DFT results

Experiment gives unstrained Bi2Se3 (R-3m) a highest zone-centre phonon of 174.5 cm⁻¹ (single crystal, Raman scattering). When rhombohedral Bi2Se3 (+2% (0001) biaxial strain) is calculated with LDA (remark: without LO-TO splitting), the highest optical phonon frequency at Γ is 174 1/cm.